According to DFT (r2SCAN), Zr2Nb2Ru (space group I4/mmm) has an Im ε_inter at ħω = 3 eV of 19 and an Im ε_inter at ħω = 5 eV of 14.

According to r2SCAN+rVV10, Cs2LiTbCl6 (space group Fm-3m, #225) has a splitting of the top two valence bands of 0.00 eV.

At the r2SCAN+U+rVV10 level, Cs2MnGeCl6 (space group Fm-3m, #225) shows a formation energy from the elements of -1.7 eV/atom.

According to DFT (r2SCAN), V4CrCo (space group P4/mmm, #123) (remark: metallic, and in good metals electrons carry most of the heat) has a B/G of 2.42, a longitudinal sound velocity of 6.13 km s⁻¹, a transverse elastic wave velocity vt of 3.17 km s⁻¹, a Debye velocity of 3.55 km s⁻¹, a Debye temp. of 454 K and a theoretical minimum κL of 1.3 W/mK.

According to DFT (r2SCAN), Ta2Nb3Ru (space group Cmmm) has a stiffness coefficient c11 of 317 GPa, a stiffness coefficient c12 of 176 GPa, a stiffness coefficient c13 of 146 GPa, a stiffness coefficient c22 of 310 GPa, a stiffness coefficient c23 of 153 GPa and a stiffness coefficient c33 of 318 GPa.

According to hybrid DFT (HSE06), AgAs15 (space group P-1, #2) has a theoretical electronic band gap of 1.0 eV.

According to r2SCAN+rVV10, PmH2Br (space group P-3m1, #164) has a volume per atom of 17 A^3/atom.

According to DFT (r2SCAN), ordered Cs1.5Rb0.5ZnSn (space group Pm, #6) has a tin 5s occupation number per atom of 1.7, an occupied Sn 5s band centre relative to the VBM of -6.46 eV, a tin 5p occupation number per atom of 4.0 and an occupied Sn 5p band centre relative to the VBM of -1.09 eV.

According to DFT (r2SCAN), Zr2Rh2BiSb (space group Pm, #6) has a splitting of the top two valence bands of 0.00 eV.

At the r2SCAN+U level, Sr4FeOsO8 (space group Cmmm, #65) shows a modulus of the Fe atomic spin moment with SO coupling of 3.93 μ_B and a modulus of the Os atomic spin moment with SO coupling of 1.23 μ_B.

At the DFT (r2SCAN) level, La3Ir2Si4 (space group C2/m, #12) shows a volume per atom of 22 A^3/atom.

According to DFT (r2SCAN), Ba2CuHgO4 (Hg1201) (space group P4/mmm, #123) has a modulus of the Cu atomic spin moment with SO coupling of 0.48 μ_B.

At the DFT (r2SCAN) level, LaPdCrO6 (space group P-31c, #163) shows a Curie temperature (Tc) of 20 K, a magnetic transition temperature (MFA) of 26 K, a Curie-Weiss temperature θCW of 26 K, a bandwidth of spin-wave excitations of 19 meV, a stiffness constant D in the magnon dispersion E = Dq² of 60 meV Å² and an exchange stiffness constant of 0.21 pJ/m.

According to DFT (r2SCAN), AcGa2BO6 (space group C2/c, #15) has an E_hull of 76 meV per atom, a cohesive energy Ec of 5.89 eV/atom, a crystal density of 6.05 g cm⁻³ and a formation enthalpy with spin-orbit coupling of -2.648 eV/atom.

According to GW (G₀W₀@r2SCAN), ordered Cd0.5Zn0.5Se (space group P3m1, #156) has a theoretical electronic band gap of 2.0 eV. When Cd0.5Zn0.5Se (alloy, F-43m) is measured, the band gap is 2.1 eV (experimental value quoted from Adachi's 2009 compilation).

According to DFT (r2SCAN), YSc2Zn3 (space group P4/mmm, #123) has a wavelength of the reflectance dip of 450 nm and a reflectivity at the dip of 46 %.